Calculated properties

Calculations on AlAg$_2$BSe$_4$ (I$\bar{4}$) with r²SCAN yield an E$_{form}$ of -0.42 eV/atom.
With r²SCAN, we obtain for AlFe$_2$B$_2$ (Cmmm) an elastic shear modulus of 157 GPa and an elastic modulus of 383 GPa. Experimentally, it has a shear modulus of 107.7 GPa (298 K, mechanical resonance) and a Young's modulus of 264.5 GPa (298 K, mechanical resonance).
Calculations on PbY$_2$Te (I4$_1$/amd) with r²SCAN+rVV10 yield an atomic volume of 30.0 Å^3/atom.
With HSE, we obtain for Mn$_2$Sr$_2$O$_5$ (Pbam) a calculated electronic band gap of 3.14 eV.
With r²SCAN, we obtain for the (010) surface of Ti8O13 (C2/m) a work function of 3.31 eV.
Calculations on MoThSi$_2$ (Pnma) with r²SCAN yield a density of 8.35 g cm⁻³, an energy relative to competing phases of -29 meV per atom, a cohesive energy E$_c$ of 5.82 eV/atom and a total DOS at the Fermi energy of 0.40 per eV per atom.
With r²SCAN, we obtain for the (001) surface plane of AgTe$_5$ (Cmcm) a work function of 5.04 eV.
With AMSET (on r²SCAN's bands), we obtain for AlInTeS$_2$ (Cmc2$_1$) an electron mobility μ$_n$ in the solar cell of 57.5 cm2/V·s and a hole mobility (μ$_h$) of the cell's absorber of 26.3 cm2/V·s.